Computed values

* CsAgO (I4/mmm), started as I4/m: LAK (remark: doubtful: it includes the strain energy of another functional's geometry) ΔE relative to I4/mmm 0.03 meV per atom
* B20 cobalt monosilicide: GGA-PBEsol lowest q = 0 optical phonon frequency ν_opt (minus sign if imaginary) 207.8 1/cm
* α-PbO2-type magnesium dihydride, +2% biaxial strain in the (001) plane: vdW-DF-cx atomic volume 10.5 Å^3/atom [expt.: unstrained MgH2 (P42/mnm): volume 10.27 Å³/atom (diffraction)]
* orthorhombic PdSeS (Pca21): rev-vdW-DF2 lattice parameter a 5.772 angstrom, lattice parameter b 5.675 angstrom, crystal density 5.931 g cm⁻³, mean NN distance 2.301 angstrom, shortest center-to-vertex distance in the Se coordination polyhedron 2.274 angstrom, maximum distance from Se to its first-shell neighbors 2.474 angstrom
* Mg2Zn2TeSe3 (Fmm2): GGA-PBE K0 47 GPa
* rhombohedral Mg2TiGeO6 (R3): GGA-PBE me* 1.37 m0
* monoclinic RbBiO2 (C2/c): GGA-PBE atomic volume 22.9 Å^3/atom
* orthorhombic Hf3Zr4Pb (Pmm2): r2SCAN+rVV10 calculated bandgap 0.00 eV
* orthorhombic Cs2Cd2Cl3Br3 (Pmm2): MS2 me* 0.22 m0
* hexagonal ordered AlTe0.5Se0.5 (P63mc): r2SCAN+D4 enthalpy of formation -0.60 eV/atom
* tetragonal SrTi3O6 (P4/mmm): TPSS net magnetization 0.19 μ_B/atom
* CdAgPO4 (Cmcm), -1% biaxial strain in the (001) plane: GGA-PBEsol lattice parameter a 5.512 angstrom, lattice parameter b 8.953 angstrom, unit-cell edge length c 6.951 angstrom, crystal density 6.105 g cm⁻³, mean NN distance 1.757 angstrom, shortest center-to-vertex distance in the P coordination polyhedron 1.539 angstrom